First-principles data

[DFT (PBE)] bismuth antimonate (space group Cmmm), +1.6% uniaxial deformation along [001]: unit cell dimension a = 7.152 Å, b-axis length = 7.405 Å, lattice constant c = 3.363 Å, D_calc = 7.361 g cm⁻³, average nearest-neighbor distance = 2.078 Å, smallest first-neighbour distance of antimony = 1.970 Å
[DFT (PBE)] ordered Cd₀.₅Zn₀.₅O (space group P3m1), (0001) in-plane biaxial strain of -0.75%: unit cell dimension a = 3.389 Å, lattice constant c = 17.27 Å, D_calc = 6.085 g cm⁻³, average nearest-neighbor distance = 2.054 Å, smallest first-neighbour distance of oxygen = 1.962 Å, largest O–ligand distance in the first coordination shell = 2.214 Å
[PBE+D3(BJ)] HfVPtSe₆ (space group P3m1): unit cell dimension a = 3.644 Å, lattice constant c = 16.73 Å, D_calc = 7.754 g cm⁻³, average nearest-neighbor distance = 2.564 Å, smallest first-neighbour distance of vanadium = 2.530 Å, largest V–ligand distance in the first coordination shell = 2.549 Å
[DFT (PBE)] Ta3Ga2 (space group P4/mbm), -2% biaxial strain in the (110) plane: unit cell dimension a = 6.891 Å, lattice constant c = 3.445 Å, D_calc = 13.86 g cm⁻³, average nearest-neighbor distance = 2.557 Å, smallest first-neighbour distance of tantalum = 2.576 Å, largest Ta–ligand distance in the first coordination shell = 2.749 Å
[DFT (PBE)] spinel cadmium gallate: unit cell dimension a = 8.737 Å, D_calc = 6.291 g cm⁻³, average nearest-neighbor distance = 2.057 Å; vs experimental value: a = 8.601 Å (diffraction), density = 6.62 g/cm³ (spinel, X-ray density)
[DFT (PBE)] B82 Ni₂In: unit cell dimension a = 4.320 Å, lattice constant c = 5.257 Å, D_calc = 9.077 g cm⁻³, average nearest-neighbor distance = 2.539 Å; vs experimental value: a = 4.17, c = 5.12 Å (β, NiAs type)
[r2SCAN meta-GGA] GeSi9C2 (space group Cm), -3% biaxial strain in the (010) plane: unit cell dimension a = 18.13 Å, b-axis length = 3.657 Å, lattice constant c = 6.097 Å, D_calc = 3.043 g cm⁻³, average nearest-neighbor distance = 2.049 Å, smallest first-neighbour distance of carbon = 1.871 Å
[DFT (PBE)] calcite-type gallium borate (space group R-3c), (0001) in-plane biaxial strain of -3%: unit cell dimension a = 4.493 Å, lattice constant c = 14.77 Å, D_calc = 4.957 g cm⁻³, average nearest-neighbor distance = 1.496 Å, smallest first-neighbour distance of boron = 1.373 Å, largest B–ligand distance in the first coordination shell = 1.373 Å; vs experimental value: unstrained GaBO3 (R-3c): a = 4.566, c = 14.176 Å (100 K, diffraction)